Simulation summary

When Nb3Ti2CN4 in Immm is calculated with DFT (PBEsol), the volume is 10.1 Å³ per atom.

When Si5C3 in P-43m (biaxially strained by +3% in the (001) plane) is calculated with Tersoff (force field), the energy relative to the unstrained cell is 23.34 meV/atom and the mean in-plane stress, positive in tension is 9.068 GPa.

We ran DFT (LDA) on AlGa5Sb6 in P31m and found that its lowest optical phonon at the zone centre (negative if imaginary) is 38.86 cm⁻¹.

We ran DFT (r2SCAN) on AlLuLa2O6 in C2/m and found that its volume is 12.8 Å³ per atom.

We ran DFT (PBEsol) on orthorhombic CaCl2 in Pnnm and found that its lowest optical phonon at the zone centre (negative if imaginary) is 44.15 cm⁻¹, its mean electronic relative permittivity is 2.886 and its long-wavelength refractive index (mean over directions) is 1.699. In the lab, it shows a refractive index of 1.605 (hydrophilite, at 589 nm).

When a sheet of SnHfS4 is calculated with optB88-vdW, the ionization energy is 6.93 eV.

When Sc2AlN3 in Immm is calculated with DFT (r2SCAN), the computed smallest direct gap is 2.040 eV.

We ran hybrid DFT (HSE06) on SnSi4Ge11 in Pm and found that its computed band gap is 0.66 eV.

When Pt3ScB in Pm-3m is calculated with DFT (r2SCAN) (remark: doubtful: the average over energy may be far from the value at the Fermi level itself, and can even change the other way), the density of states within about 0.2 eV of the Fermi level is 0.586 states/eV per atom.

When In2Cu3Ag3 in Pmm2 (uniaxial ε_[100] = +2%, ε⊥ = 0) is calculated with DFT (PBEsol), the density of states within about 0.2 eV of the Fermi level is 0.305 states/eV per atom, the energy relative to the unstrained cell is 2.178 meV/atom and the uniaxial stress, positive in tension is 2.308 GPa.

We ran DFT (r2SCAN) on a sheet of PbO (+1.5% in-plane uniaxial strain perpendicular to the shortest lattice vector) and found that its ionization energy is 4.77 eV.

We ran non-SCC DFTB (tight binding) on SiO2 in P6_222 (biaxially strained by -2% in the (11-20) plane) and found that its volume is 12.8 Å³ per atom. As measured, unstrained SiO2 (P6222) has a volume of 13.23 Å³/atom (diffraction).